Simulation summary

Crystal	Symmetry	Case	Functional	Remark	Atomic volume [Å^3/atom]	measured
B2 GaCo	#221	-	CHGNet 0.3.0 (machine-learned potential)	-	12.0	volume = 11.92 Å³/atom (diffraction)
hexagonal CdMnCs₂Br₆	#187	2/2 SL	DFT (PBEsol)	not the ground state	32.7	-
hexagonal Al₃Cu₂Sc	#191	-	PET-OMAD-S (machine-learned potential)	-	15.5	-
tetragonal CuIr₂Zr	#123	-	DFT (PBEsol)	-	14.8	-
tetragonal Cd₂Zn₂SSeTe₂	#81	2/2 SL	Stillinger-Weber (force field)	-	27.2	-
tetragonal HfCrC₂	#141	-	DFT-LDA	doubtful	10.1	-
tetragonal Ni₂TiSiGe	#123	2/2 SL	MACE-MPA-0 (machine-learned potential)	-	13.6	-
Nb5RuSiGe	P-4m2	2 + 2 superlattice	HSE06 hybrid DFT	-	15.9	-